{"formula": "MgZnHg₆SeSTe₆", "sg": "R3m, #160", "case": "(0001) biaxial strain, ε = +1.5%", "xc": "revPBE+D3(BJ)", "remark": "doubtful: the gap is so narrow that the bands may be crossed or inverted", "calculated bandgap energy [eV]": 0.0}
{"formula": "BP", "sg": "P6̄m2, #187", "case": "(0001) biaxial strain, ε = -2%", "xc": "GFN1-xTB (tight binding)", "remark": "without LO-TO splitting", "ω_max(Γ) [cm^-1]": 1020, "experimental value": "unstrained BP (zinc blende, F-43m): highest zone-centre phonon 794 cm⁻¹ (300 K, Raman scattering)"}
{"formula": "Y₂Sc₃N₅", "sg": "R3̄m, #166", "case": "(101̄0) biaxial strain, ε = -0.75%", "xc": "PBEsol", "energy relative to the unstrained structure [meV atom⁻¹]": 2.007, "mean in-plane stress (negative in compression) [GPa]": -3.303}
{"formula": "BiSb₃Se₃Te₃", "sg": "R3m, #160", "xc": "HSEsol", "calculated bandgap energy [eV]": 0.2}
{"formula": "Li₂BiAsF₁₂", "sg": "P1̄, #2", "case": "uniaxial strain ∥ [001]: -1%", "xc": "PBE", "electron band mass [m0]": 2.01}
{"formula": "PtNiGa2", "sg": "P4/mmm", "xc": "PBEsol", "remark": "doubtful", "unit cell dimension c [angstrom]": 5.942}
{"formula": "Pt₂GeSi", "sg": "P2₁, #4", "xc": "PBE", "avg. 1NN shell distance (Pt site) [angstrom]": 2.889}
{"formula": "zinc-blende GaN", "sg": "F4̄3m, #216", "xc": "LAK", "calculated bandgap energy [eV]": 2.3, "experimental value": "band gap 3.3 eV (zincblende, 0 K)"}